First-principles data

titanium molybdenum silicide (Ti2MoSi2) in No. 127
functional: HSE06
V/N: 15 Å³/atom

γ-manganese(II) sulfide, pressure: 2 GPa
functional: mBEEF
remark: not the ground state
V/N: 22 Å³/atom
experiment: MnS (F-43m) at ambient pressure: volume 21.95 Å³/atom (diffraction)

calcium silver germanide (Ca4Ag3Ge) in No. 166, uniaxially strained by +0.8% along [11-20]
functional: r²SCAN
V/N: 25 Å³/atom

V2WSi6 in C222, -2% uniaxial strain along [001]
functional: HSE06
V/N: 13 Å³/atom

Ga3NP2 in No. 156
functional: PBEsol
V/N: 17 Å³/atom

CH4N2Se in No. 113, +1% (001) biaxial strain
functional: r²SCAN+D3(BJ)
V/N: 14 Å³/atom

Cd2SiTe4 in I-42m
functional: mBEEF
V/N: 36 Å³/atom

intermetallic W2CoNi4Cu in No. 123
functional: r²SCAN
V/N: 12 Å³/atom

MoNbSSe5W in No. 8, +2.4% (001) biaxial strain
functional: rev-vdW-DF2
V/N: 21 Å³/atom

hafnium zirconium iridium boride (HfZrIr6B) in No. 216, -1.5% (001) biaxial strain
functional: r²SCAN
V/N: 14 Å³/atom

Ca2Ge3LaPdPt2 in No. 38
functional: PBEsol
V/N: 20 Å³/atom

lanthanum nickel nitride (La3NiN3) in No. 123
functional: PBEsol
V/N: 17 Å³/atom

indium silver antimonide (In2AgSb) in No. 38
functional: PET-OMat-S (machine-learned potential)
V/N: 30 Å³/atom

strontium silver silicide (SrAg2Si2) in No. 139
functional: PET-OMAD-S (machine-learned potential)
V/N: 20 Å³/atom
experiment: volume 20.11 Å³/atom (diffraction)

TiNbInC in P-3m1
functional: PBEsol
V/N: 15 Å³/atom

intermetallic BaCuAg2In in No. 107, uniaxially strained by -1.5% along [001]
functional: PBEsol
V/N: 23 Å³/atom